Simulation summary

At the r²SCAN level, ordered MgSe0.5S0.5 in P-4m2 (uniaxial strain ε = -1% along [100]) shows a CBM effective mass of 0.27 m_0.
According to LDA (VWN), ordered K0.5Rb0.5LaO2 in P-6m2 (remark: doubtful) has a CBM effective mass of 0.53 m_0.
According to r²SCAN, BiCsKLaSe4 in P2/m (remark: doubtful) has a CBM effective mass of 0.39 m_0.
According to r²SCAN, B2BiO7PbSb in R3 (at the lattice parameters of BaBiSbB2O7) has a CBM effective mass of 0.63 m_0.
At the r²SCAN level, Cd3SbI3 in Pm shows a CBM effective mass of 0.17 m_0.
According to AM05, ordered Hg0.25Cd0.75S in R3m has a CBM effective mass of 0.09 m_0.
At the GGA-PBEsol level, α-O3W in P4/ncc (uniaxial strain ε = +3.6% along [100]) (remark: doubtful) shows a CBM effective mass of 0.23 m_0. In the lab, unstrained O3W (P21/c) shows an electron mass of 0.9 m_e (298 K, approximate value).
According to r²SCAN, GaO2SSb in P4mm has a CBM effective mass of 0.33 m_0.
At the GGA-PBEsol level, MgGa2SiN4 in I-42m shows a CBM effective mass of 0.27 m_0.
According to LDA, cubic O3SrTi has a CBM effective mass of 0.52 m_0. When it is measured, the electron mass is 1.8 mₑ (roughly, a density-of-states mass, at light doping, below 9 K, from the electronic specific heat, on Nb-doped single crystals).
At the r²SCAN+rVV10 level, C6H8Cl2N2Pd in P2/c shows a CBM effective mass of 1.69 m_0.
According to GGA-PBEsol, Al2N2OSZn2 in Pm has a CBM effective mass of 0.23 m_0.